LaEuRu4Al6 (space group P6/mmm) by MACE-MPA-0 (machine-learned potential) (remark: without LO-TO splitting) => highest optical phonon frequency at Γ 328 cm-1
trigonal Al2AsBi (space group P3m1), at the lattice parameters of Al2AsSb by DFT-LDA (remark: doubtful) => elastic stiffness constant C44 24.35 GPa, Hill-averaged Poisson ratio 0.313, polycrystalline longitudinal sound velocity 4.383 km/s, polycrystalline shear wave velocity 2.285 km/s, θ_D from elastic constants 259.4 K
orthorhombic In4N3As (space group Amm2), biaxial ε_∥ = -2%, (010) plane by DFT (PBE) => V/N 18.6 Å³ per atom
TiS2, two-dimensional structure, at the lattice parameters of ZrS2 by r2SCAN meta-GGA => VBM depth below vacuum 6.74 eV
rhombohedral PbZnSeTe (space group R3m) by SevenNet-l3i5 (machine-learned potential) => V/N 29.8 Å³ per atom
FeCo2Pt (space group Cm), +1.5% uniaxial strain along [001] by SevenNet-l3i5 (machine-learned potential) => total energy per atom referenced to zero strain 2.338 meV atom⁻¹, uniaxial stress (tension positive) 3.998 GPa
Cd3SeTe2 (space group P3m1) by DFT (PBEsol) => computed lowest direct bandgap 0.264 eV
tetragonal TiTa2Nb2Ru5 (space group P4/mmm) by DFT (PBE) => V/N 15.7 Å³ per atom
ZrGeO4 (space group P-4m2) by PW91 => lowest zone-center optical phonon frequency (negative if imaginary) -47.05 cm-1
orthorhombic Y2Sc3Al2InN8 (space group Pmm2), under +1.8% shear between [100] and [010] by r2SCAN meta-GGA => average nearest-neighbor distance 2.190 Å, shortest Y nearest-neighbour distance 2.281 Å, largest Y–ligand distance in the first coordination shell 2.480 Å
tetragonal TiZn2Ge (space group P4/mmm) by DFT (PBEsol) => V/N 14.5 Å³ per atom
ilmenite-type MnGeO3, biaxial ε_∥ = +0.8%, (0001) plane by DFT (PBEsol) => largest local spin magnetic moment μ_spin 4.386 Bohr magnetons, total energy per atom referenced to zero strain 1.353 meV atom⁻¹, mean biaxial stress (tension positive) 2.868 GPa [expt.: unstrained MnGeO3 (R-3): ordered moment = 4.6 μB (for Mn, 4.2 K, time-of-flight neutron powder diffraction)]
orthorhombic ZnGeN2 (space group Pmn21) by DFT (PBEsol) => computed band gap 0.00 eV [expt.: ZnGeN2 (beta-NaFeO2-type orthorhombic, Pna21): band gap = 3.4 eV (powder, UV-vis diffuse reflectance)]
orthorhombic ordered Zr0.5Ti0.5Si (space group Pmn21) by DFT (PBE) => largest Si–ligand distance in the first coordination shell 2.950 Å
defect chalcopyrite CdGa2Te4 (space group I-4) by DFT (PBEsol) => formation energy -0.33 eV atom⁻¹
CsKMoF6 (space group F-43m) by DFT-LDA => a-axis lattice constant 8.462 Å, theoretical density 4.187 g/cc, average nearest-neighbor distance 2.178 Å
tetragonal NbN (space group I41md) by MACE-MPA-0 (machine-learned potential) => V/N 11.0 Å³ per atom [expt.: NbN (Fm-3m): volume = 10.50 Å³/atom (diffraction)]
monoclinic CoNi2Cu (space group C2/m), biaxial ε_∥ = -2%, (001) plane by DFT (PBEsol) => largest Ni–ligand distance in the first coordination shell 2.534 Å, out-of-plane strain ε_⊥ for the (001) orientation 2.045 %
trigonal InGaAl2Sb4 (space group P3m1), ordering with P3m1 symmetry, 10% of pairs unlike by DFT (PBEsol) => formation energy -0.08 eV atom⁻¹
AuBe5-type ZrNi5, biaxial ε_∥ = +2.4%, (111) plane by SevenNet-l3i5 (machine-learned potential) => V/N 12.8 Å³ per atom
BiSbSe3, two-dimensional structure, in-plane ε_xx = ε_yy = +0.75% by PBE0@PBE => computed lowest direct bandgap 2.013 eV
cubic W2Fe21C6 (space group Fm-3m) by DFT (PBE) => formation energy 0.01 eV atom⁻¹
rhombohedral In2NBr (space group R3m) by DFT (PBEsol) => computed lowest direct bandgap 0.544 eV
tetragonal RhCuAl4 (space group I422), under uniaxial strain of -1% in the [110] direction by MACE-MPA-0 (machine-learned potential) => V/N 15.2 Å³ per atom